Pb4V2O4(Se2O5)(SeO3)4 (space group Fdd2) by HSEsol → unit cell dimension a 12.184 Å, b lattice parameter 24.935 Å, lattice parameter c 12.991 Å [experiment: a = 12.215, b = 25.029, c = 13.015 Å (296 K, diffraction, on the paper's own axes)]
monoclinic CuF₂ by revTPSS → unit cell dimension a 3.362 Å, b lattice parameter 4.557 Å, lattice parameter c 5.331 Å, β angle 120.01 ° [experiment: a = 3.302, b = 4.56, c = 5.352 Å (295 K, powder X-ray diffraction, on the paper's own axes)]
SrCd2Sb2 (space group P-3m1) by PBEsol → unit cell dimension a 4.701 Å, lattice parameter c 7.734 Å [experiment: a = 4.709, c = 7.822 Å (diffraction)]
cubic perovskite CsCaCl₃ (space group Pm3̄m, No. 221) by vdW-DF3-opt2 → unit cell dimension a 5.350 Å [experiment: a = 5.399 Å (cubic perovskite, 260 K, neutron powder diffraction)]
rhombohedral S by revTPSS (remark: it relaxed far from the starting structure) → unit cell dimension a 11.070 Å, lattice parameter c 6.201 Å [experiment: a = 10.766, c = 4.225 Å (183 K, diffraction)]
IrSi₃ (space group P6₃mc, No. 186) by optB88-vdW → unit cell dimension a 4.799 Å, lattice parameter c 6.470 Å [experiment: a = 4.35, c = 6.63 Å (hexagonal)]
rutile MgF₂ by r2SCAN+rVV10 → unit cell dimension a 4.605 Å, lattice parameter c 3.039 Å [experiment: a = 4.621 Å (tetragonal)]
Ba₂YGaTe₅ (space group Cmc2₁, No. 36) by r2SCAN+D3 → unit cell dimension a 4.464 Å, b lattice parameter 20.186 Å, lattice parameter c 14.160 Å [experiment: a = 4.441, b = 20.035, c = 14.053 Å (153 K, diffraction, on the paper's own axes)]
antifluorite K₂Se (space group Fm3̄m, No. 225) by PBE → unit cell dimension a 7.746 Å [experiment: a = 7.68 Å (fluorite, X-ray diffraction)]
Co2B (space group I4/mcm) by HSE06+D3 → unit cell dimension a 5.066 Å, lattice parameter c 4.064 Å [experiment: a = 5.006 Å (295 K, powder XRD)]
delta-Y2S3 (space group P21/m) by BLYP → unit cell dimension a 10.327 Å, b lattice parameter 4.106 Å, lattice parameter c 18.021 Å, β angle 98.58 °
A15 V₃Ga (space group Pm3̄n, No. 223) by vdW-DF3-opt2 → unit cell dimension a 4.745 Å [experiment: a = 4.82 Å (powder)]